DFT results

At the r2SCAN meta-GGA level, Zr5Pb3Ge (space group P63/mcm) shows an elastic shear modulus of 70 GPa and an E-modulus of 172 GPa.

At the r2SCAN meta-GGA level, G-phase Hf6Co16Ge7 shows a volume per atom of 13.1 Å³/atom.

At the r2SCAN meta-GGA level, Y4UPd15 (space group P4/mmm) (remark: the magnetic order is undecided) shows a net spin moment of 0.10 μ_B/atom.

According to HSE06 hybrid DFT, stannite Cu2CdSnTe4 has a computed minimum direct band gap of 0.69 eV and a computed SOC-corrected band gap of 0.45 eV.

According to r2SCAN meta-GGA, a (101)-oriented Cu2B2SeS3 surface (space group C2) has a surface formation energy of 0.42 J/m2.

According to r2SCAN meta-GGA, a (100)-oriented La4Ge5Si2 surface (space group P2/m) has a workfunction of 4.16 eV.

According to r2SCAN meta-GGA, LaRhGa3 (space group I4mm) has a bulk modulus B of 92 GPa.

At the r²SCAN+rVV10 level, BiCu3Te3 (space group R-3) shows a net spin moment of 0.00 μ_B/atom.

According to r2SCAN meta-GGA, GdIrIn (space group P-62m) has a volume per atom of 21.6 Å³/atom.

According to RPA on RPBE's orbitals, for r²SCAN's lowest face, V2C (divanadium carbide) (space group P-3m1) has a surface energy γ (RPA) of 2.75 J/m2.

At the r²SCAN+rVV10 level, weberite-type La3TaO7 shows a calculated density of 7.23 g/cc, an energy relative to the most stable decomposition products of -51 meV atom⁻¹ and an atomisation energy per atom of 7.42 eV atom⁻¹.

At the r²SCAN+rVV10 level, Ca3Cu3Ga8 (space group Immm) shows a formation enthalpy of -0.42 eV atom⁻¹.

According to r2SCAN meta-GGA, Nb26Ag (space group Im-3m) (no spin) has a formation enthalpy of 0.03 eV atom⁻¹.

As measured, Cu2GaAlTe4 (alloy, I-42d) has a band gap of 1.42 eV (nanostructure). According to HSE06+D3, Cu2GaAlTe4 (space group I-4) has a computed band gap of 1.71 eV.

According to HSE06 hybrid DFT, Ba3Sr3Sb2N2 (space group R-3m) has a computed band gap of 0.80 eV.

According to r2SCAN meta-GGA, a (113)-oriented Ni6AlGe surface (space group P4/mmm) has a surface formation energy of 2.12 J/m2.

According to r²SCAN+rVV10, Rb2Zn3F8 (space group C2/m) has a bulk modulus B of 50 GPa.

According to vdW-DF-cx, 1T-Nb2CS2 (space group P-3m1) has a formation enthalpy of -1.01 eV atom⁻¹.

At the r2SCAN meta-GGA level, Y6CoBi2 (space group Imm2) shows a formation enthalpy of -0.55 eV atom⁻¹.

According to QSGW with the vertex, Ca2HgN2 (space group I4/mmm) has a quasiparticle band gap from QSGW including vertex corrections of 1.45 eV and a minimum vertical gap Eg,dir at the vertex-corrected QSGW level of 2.33 eV.

According to r2SCAN meta-GGA, AgHg2GaTe4 (space group I-42m) has a net spin moment of 0.00 μ_B/atom.

According to r2SCAN meta-GGA, Nb8Rh (space group I4/mmm) has a bulk modulus B of 192 GPa.

At the r²SCAN, against HSE06's band edges level, Ta-site Sn (Sn_Ta) in Ba2Ta2O7 (space group Cmcm) shows a donor CTL below the CB minimum of 2.82 eV.

Experimentally, FeO (R-3m) has a volume of 10.07 Å³/atom (8 K, diffraction). According to r²SCAN+U+rVV10, FeO (space group C2/c) has a volume per atom of 10.2 Å³/atom.

At the HSE06 hybrid DFT level, HgCd2O3 (space group R-3m) shows a computed minimum direct band gap of 1.48 eV.

According to r2SCAN meta-GGA, Ti5ON4 (space group Immm) has a volume per atom of 9.5 Å³/atom.

According to r2SCAN meta-GGA, a (100)-oriented K2Pb2O3 surface (space group I213) has a surface formation energy of 0.47 J/m2.

At the r2SCAN meta-GGA level, Ga8Te12S3 (space group C2/c) shows a r2SCAN electronic dielectric constant of 14.74.

According to r2SCAN meta-GGA, Be2Sn2SbP3 (space group C2) has a computed band gap of 0.59 eV.

According to r2SCAN meta-GGA, PtGe15Te8Se8 (space group P1) has an elastic shear modulus of 18 GPa and an E-modulus of 45 GPa.

According to r2SCAN meta-GGA, a (11-20)-oriented Sc2MnFe3 surface (space group R-3m) has a surface formation energy of 2.00 J/m2.

According to optB86b-vdW, ilmenite-type zinc metagermanate (space group R-3) has a formation enthalpy of -1.71 eV atom⁻¹.